{"compound": "Mn₃O₄", "space_group": "#141", "method": "r²SCAN+U", "calculated band-gap energy [eV]": 1.44}
{"compound": "wurtzite ZnS", "space_group": "#186", "experiment": "volume 19.81 Å³/atom (diffraction)", "method": "RPBE", "average volume per atom [Å³/atom]": 20.9}
{"compound": "o-LiBH₄", "method": "PBE+D3", "average volume per atom [Å³/atom]": 8.0}
{"compound": "CuFeSe₂", "space_group": "#111", "system": "single point on the r2SCAN geometry", "method": "PBE0", "calculated band-gap energy [eV]": 2.21}
{"compound": "BiTaO₄", "space_group": "#52", "experiment": "a = 5.638, b = 11.773, c = 4.961 Å (diffraction, on the paper's own axes)", "method": "PBEsol", "a-axis lattice constant [angstrom]": 5.656, "unit-cell edge length b [angstrom]": 11.759, "lattice constant c [angstrom]": 4.971}
{"compound": "rock-salt RbCl", "space_group": "#225", "system": "at the r2SCAN+rVV10 geometry", "experiment": "electronic permittivity 2.18 (rock-salt, 300 K)", "method": "r²SCAN+rVV10 with independent particles and G0W0's gap", "electronic contribution to the dielectric constant": 2.19}
{"compound": "La₃S₄", "space_group": "#220", "method": "r²SCAN0", "net spin moment [μ_B/atom]": 0.00}
{"compound": "antifluorite Na₂S", "experiment": "volume 23.39 Å³/atom (diffraction)", "method": "PET-OMATPES (a learned potential that was trained on r²SCAN), at its own relaxed structure and not DFT's", "average volume per atom [Å³/atom]": 22.9}
{"compound": "CoS2", "space_group": "Pa-3", "experiment": "ordered moment 0.882 μB (pyrite type, single crystal, for Co, 20 K, unpolarised neutron diffraction)", "method": "PBE+D3", "μ_spin(Co) [Bohr magnetons]": 0.85}
{"compound": "BaZnP2O7", "space_group": "P-1", "method": "RPBE", "a-axis lattice constant [angstrom]": 5.548, "unit-cell edge length b [angstrom]": 8.015, "lattice constant c [angstrom]": 7.771, "angle between the b and c axes [deg]": 102.44, "angle β between lattice vectors a and c [deg]": 97.00, "unit-cell parameter γ [deg]": 93.28}
{"compound": "CuAlTe₂", "space_group": "#122", "system": "at the r2SCAN+rVV10 geometry", "experiment": "band gap 2.06 eV", "method": "DD-r²SCANH with spin-orbit coupling", "calculated minimum direct band gap [eV]": 2.23}
{"compound": "PbCu₂O₂", "space_group": "#15", "experiment": "a = 8.223, b = 8.289, c = 6.015 Å (diffraction, on the paper's own axes)", "method": "revPBE+D3", "a-axis lattice constant [angstrom]": 8.095, "unit-cell edge length b [angstrom]": 8.068, "lattice constant c [angstrom]": 6.151, "angle β between lattice vectors a and c [deg]": 133.48}
{"compound": "Ni₃TeO₆", "space_group": "#146", "method": "RPBE", "net spin moment [μ_B/atom]": 0.20}
{"compound": "Ni₃Sn₄", "space_group": "#12", "method": "optB88-vdW", "C33 [GPa]": 155, "C44 [GPa]": 57.4, "C66 [GPa]": 45.0}
{"compound": "α-MgH₂", "space_group": "#136", "experiment": "formation enthalpy -76.1 kJ/mol", "method": "rVV10", "enthalpy of formation [eV per atom]": -0.27}
{"compound": "half-Heusler MnNiSb", "experiment": "Debye temperature 312 K (bulk, from wave vector dependent scattering, inelastic neutron scattering)", "method": "vdW-DF2", "longitudinal sound speed [km/s]": 4.32, "S-wave velocity VS [km/s]": 2.25, "Debye temperature θD [K]": 281}
{"compound": "alpha-Na₂B₄O₇", "method": "optB88-vdW", "calculated minimum direct band gap [eV]": 4.63}
{"compound": "GdRu2", "space_group": "P63/mmc", "experiment": "saturation moment per atom 2.1 μB (MgZn2 type, 0 K)", "method": "LDA", "net spin moment [μ_B/atom]": 2.29}
{"compound": "tetragonal TlInSe2", "space_group": "I4/mcm", "experiment": "C33 83.54 GPa (single crystal, ultrasonic pulse-echo overlap), C44 11.88 GPa (single crystal, ultrasonic pulse-echo overlap), C66 11.24 GPa (single crystal, ultrasonic pulse-echo overlap)", "method": "HSE06", "C33 [GPa]": 77.3, "C44 [GPa]": 9.4, "C66 [GPa]": 9.8}
{"compound": "gamma-Ni", "experiment": "a = 3.524 Å (fcc, 298 K)", "method": "HSE06", "a-axis lattice constant [angstrom]": 3.510}
{"compound": "thiospinel ZnCr₂S₄", "method": "HSEsol", "enthalpy of formation [eV per atom]": -1.10}
{"compound": "BaMnF₄", "space_group": "#36", "method": "r²SCAN, Reuss's bound, as under hydrostatic pressure", "bulk modulus K [GPa]": 53}
{"compound": "tetragonal Heusler Rh₂FeSn", "experiment": "saturation moment per atom 0.925 μB", "method": "revPBE+D3", "net spin moment [μ_B/atom]": 0.97}
{"compound": "hexagonal LaBr₃", "experiment": "formation enthalpy -904.3 kJ/mol, or -2.343 eV/atom (298.15 K, quoted from Cordfunke and Konings' critical assessment)", "method": "rVV10", "enthalpy of formation [eV per atom]": -2.04}